HSE06 predicts that intermetallic CoAl5 (#47) has an elastic Debye temperature θD of 529.8 K.

GFN1-xTB (tight binding) predicts that Al3GaP3N (#25) has an elastic Debye temperature θD of 452.1 K.

HSE06 predicts that intermetallic BaMgAg2 (#166) has an elastic Debye temperature θD of 182.3 K.

r2SCAN predicts that intermetallic TaAl3 (#123) has an elastic Debye temperature θD of 358.1 K.

PET-MAD-S 1.6 (machine-learned potential) predicts that WMoSrBaO8 (#119) has an elastic Debye temperature θD of 271.0 K.

PBEsol gives InAlS2 (C2) an elastic Debye temperature θD of 171.8 K.

PBEsol gives intermetallic NiPtBi2 (#164) an elastic Debye temperature θD of 202.9 K.

GAM gives rubidium barium phosphide (RbBaP) (#194) an elastic Debye temperature θD of 187.9 K.

PBEsol gives CsCd2BO3BrCl (R3) an elastic Debye temperature θD of 164.0 K.

LDA gives SrAg2Se2 (P-3m1) an elastic Debye temperature θD of 179.8 K.

PBEsol predicts that intermetallic LaPdAuAg (#160) has an elastic Debye temperature θD of 182.6 K.

PBEsol predicts that Ba3O2Te (P-3m1) has an elastic Debye temperature θD of 222.6 K.

HSE06 predicts that Ba2Sb2O5 (P21/c) has an elastic Debye temperature θD of 248.7 K.

PBEsol gives Sr2TeH2 (#139) an elastic Debye temperature θD of 269.2 K.

PET-OMat-S+D3(BJ) (machine-learned potential) predicts that indium aluminum arsenide (InAl5As6) (#21) has an elastic Debye temperature θD of 347.8 K.

PBEsol predicts that WVCN (#31) has an elastic Debye temperature θD of 755.6 K.

HSE06 predicts that intermetallic BaPdBi2 (#63) has an elastic Debye temperature θD of 153.9 K.

PBEsol gives yttrium palladium silicide (YPdSi2) (#166) an elastic Debye temperature θD of 352.5 K.

Measurements on NbN (hexagonal epsilon-NbN, P63/mmc) find a Debye temperature of 738 K (ceramic, 300 K, from elastic constants, ultrasonic interferometry). r2SCAN gives delta′-NbN (P63/mmc) an elastic Debye temperature θD of 760.6 K.

r2SCAN predicts that In2STe2 (#44) has an elastic Debye temperature θD of 159.0 K.

PBEsol predicts that zirconium gallium carbide (Zr2GaC) (#160) has an elastic Debye temperature θD of 472.0 K.

r2SCAN predicts that RuSbS (P21/c) has an elastic Debye temperature θD of 444.4 K.

PBEsol predicts that Ti2Nb2CN2 (#44) has an elastic Debye temperature θD of 685.1 K.

PBEsol predicts that zinc gallium oxide (Zn3Ga2O6) (#160) has an elastic Debye temperature θD of 434.4 K.

HSE06 predicts that intermetallic Zr3Ga5 (#47) has an elastic Debye temperature θD of 398.3 K.

PBEsol predicts that MgRhCu2 (I4/mmm) has an elastic Debye temperature θD of 317.9 K.

PBEsol predicts that WYMgSrO6 (#8) has an elastic Debye temperature θD of 454.3 K.

PBEsol gives indium aluminum gallium antimonide (In3Al2GaSb6) (#12) an elastic Debye temperature θD of 202.7 K.

PBEsol predicts that Sn2Si3C4Ge (#160) has an elastic Debye temperature θD of 538.7 K.

PET-OMAD-S (machine-learned potential) gives yttrium indium copper oxide (YIn3Cu4O8) (#166) an elastic Debye temperature θD of 327.2 K.

PBEsol predicts that RbLi2ScSb2 (P-3m1) has an elastic Debye temperature θD of 245.4 K.

PBEsol predicts that titanium molybdenum carbide (Ti2Mo2C3) (#12) has an elastic Debye temperature θD of 717.9 K.